DFT results

At the r2SCAN+SOC level, HfV₃Nb₂N₆ (P3m1) shows a calculated band gap of 0.00 eV.
At the revPBE level, HfNb₃N₄ (R3̄m) (remark: doubtful: it includes the strain energy of another functional's geometry) shows a formation enthalpy of -1.01 eV/atom.
At the PET-OMat-S (machine-learned potential) level, ZrSiC₂ (P6₃mc) shows an incompressibility of 162 GPa.
According to PBEsol, cubic RbCdF₃ (Pm3̄m) (shear strain of +2.25% between the [001] and [110] directions) has a calculated band gap of 3.02 eV.
According to MACE-MPA-0 (machine-learned potential), RuCo₂NiSi₈ (Cm) has a lowest Γ-point phonon frequency excluding acoustic modes (imaginary reported as negative) of 84.92 cm⁻¹.
At the PBE level, PdAu₂Bi (P3m1) (under an applied pressure of 8 GPa) (remark: doubtful) shows a mean carrier speed at the Fermi energy of 8.029 10⁵ m/s.
According to PBE+U, Cs₃MnNi₂F₉ (P6₃/mmc) has a calculated band gap on the k-point mesh, which may exceed the true gap (0 if below 0.1 eV) of 4.78 eV.
At the PBE level, TiGaAl₂Sb₄ (P4̄m2) shows an electronic density of states near the Fermi level (within about 0.2 eV) of 0.564 states/eV per atom, a spin polarization around the Fermi energy of 99.47 %, a G_H of 16.17 GPa, a VRH Young's modulus of 43.49 GPa, a C11 of 76.12 GPa and a C12 of 24.11 GPa.
In the lab, KO3Cl (P21/m) shows a band gap of 8.0 eV (reflection and photoemission yield spectra). At the r²SCAN level, KO₃Cl phase II (R3m) shows a calculated band gap of 5.59 eV.
According to MACE-MPA-0 (machine-learned potential), Nb4C3 (R-3m) (-1% uniaxial strain along [11-20]) (remark: doubtful: the cells may differ in a second way, such as a distortion that only some of them made, so their differences needn't come from the stated change) has an E_strained − E_unstrained of 0.733 meV/atom and a σ (uniaxial, tension positive) of -3.112 GPa.
At the PBE level, TiFeIr₂B₂ (Amm2) shows a highest spin moment of any atom of 1.110 Bohr magnetons.
According to PBE+U, GdCdZn₁₀ (Imma) has a volume of 16.8 Å^3/atom.
At the LDA level, YScGaN₃ (P3m1) shows an incompressibility of 209 GPa.
Measurements on unstrained SnTe (Fm-3m) find a band gap of 0.18 eV. At the mBJ level, rock-salt SnTe (+2% (001) biaxial strain, out-of-plane dimension fixed) shows a calculated band gap of 0.23 eV.
At the PBE+D3(BJ) level, ZrCl4 (P2/c) (+3.6% shear strain between [001] and [010]) (remark: doubtful) shows a hole conductivity effective mass (directional harmonic mean) of 1.872 m_e.
According to PBEsol, Al₂B₃N₄P (Cm) has a mean distance between the phosphorus site and the 2 closest atoms of 1.897 Å.